Simulation summary

When the (11$\bar{2}$0) CaCuP surface (P6$_3$/mmc, no. 194) (4.0 Å thick film) is calculated with DFT-PBE, the VBM depth below vacuum is 3.81 eV.

We ran DFT-PBEsol on the (0001) InGaO$_3$ surface (R$\bar{3}$, no. 148) (4.7 Å thick film) and found that its VBM depth below vacuum is 5.34 eV.

When Ga on the In site ($\mathrm{Ga_{In}}$) in a sheet of InSe (1/16 substitution) is calculated with PBE0@PBE, the VBM depth below vacuum is 6.14 eV.

We ran DFT-HSE06 on the (11-20) surface of PbSnSTe (R3m) (8.6 Å film) and found that its VBM depth below vacuum is 4.75 eV.

When the (100) ZrO$_2$ surface (Pca2$_1$, no. 29) (7.9 Å thick film) is calculated with DFT-r2SCAN, the VBM depth below vacuum is 7.60 eV.

We ran PBE+D3 on the (100) InGaAlSb$_3$ surface (Imm2, no. 44) (4.4 Å thick film) and found that its VBM depth below vacuum is 4.81 eV.

When the (11$\bar{2}$0) wurtzite MgTe surface (11.4 Å thick film) is calculated with DFT-PBEsol, the VBM depth below vacuum is 5.89 eV.

When the (110) facet of rokühnite (H$_4$FeO$_2$Cl$_2$) (17.3 Å thick film) is calculated with DFT-PBE, the VBM depth below vacuum is 4.09 eV.

When the (001) AlTaO$_4$ surface (P2/c, no. 13) (9.9 Å thick film) is calculated with DFT-PBE, the VBM depth below vacuum is 6.75 eV.

We ran PBE+D4 on the (001) α-cristobalite-like CO$_2$ surface (P4$_1$2$_1$2, no. 92) (4.2 Å thick film) and found that its VBM depth below vacuum is 9.22 eV.

We ran PBE+D3(BJ) on a free-standing 2D crystal of BiSbTe$_3$ (R3m, no. 160) (number of layers: 3) (remark: doubtful) and found that its VBM depth below vacuum is 4.76 eV.

We ran PBE0@PBE on a free-standing 2D crystal of MoWS$_2$Te$_2$ (remark: doubtful) and found that its VBM depth below vacuum is 6.34 eV.

When a free-standing 2D crystal of 3R-MoS$_2$ (R3m, no. 160) (number of layers: 5) is calculated with PBE+D3(BJ) (remark: doubtful), the VBM depth below vacuum is 5.29 eV. When MoS2 (2H monolayer, P63/mmc) is measured, the ionisation energy is 6.02 eV (monolayer, UPS).

When the (100) tetragonal HfO$_2$ surface (7.2 Å thick film) is calculated with revPBE, the VBM depth below vacuum is 5.80 eV.

We ran DFT-r2SCAN on the (100) NaZnSb surface (P4/nmm, no. 129) (11.0 Å thick film) and found that its VBM depth below vacuum is 3.69 eV.

We ran DFT-PBEsol on the (010) CdSbS$_2$Br surface (C2/m, no. 12) (5.9 Å thick film) and found that its VBM depth below vacuum is 5.75 eV.

We ran HSE06@PBE on the (11$\bar{2}$0) CuPt-ordered GaAlAs$_2$ surface (R3m, no. 160) (16.0 Å thick film) and found that its VBM depth below vacuum is 5.48 eV.

When the (010) NaBiS$_2$ surface (Fdd2, no. 43) (5.8 Å thick film) is calculated with DFT-PBE, the VBM depth below vacuum is 4.90 eV.

We ran DFT-PBEsol on the (11$\bar{2}$0) InAlPSb surface (R3m, no. 160) (4.2 Å thick film) and found that its VBM depth below vacuum is 5.26 eV.

We ran DFT-PBE on the (0001) beta-Si$_3$N$_4$ surface (7.3 Å thick film) and found that its VBM depth below vacuum is 5.76 eV.

We ran DFT-PBE on the (11-20) surface of Si2CGe (P3m1) (3.5 Å film) and found that its VBM depth below vacuum is 4.82 eV.

We ran DFT-HSE06 on the (010) surface of TiO2 (Pnma) (5.7 Å film) and found that its VBM depth below vacuum is 8.93 eV. When TiO2 (phase not stated) is measured, the ionisation energy is 7.3 eV.

When the (001) surface of La2SO6 (C2/c) (11.9 Å film) is calculated with DFT-PBEsol, the VBM depth below vacuum is 4.91 eV.

We ran rev-vdW-DF2 on the (110) YAl$_2$N$_3$ surface (Cmc2$_1$, no. 36) (10.0 Å thick film) and found that its VBM depth below vacuum is 4.01 eV.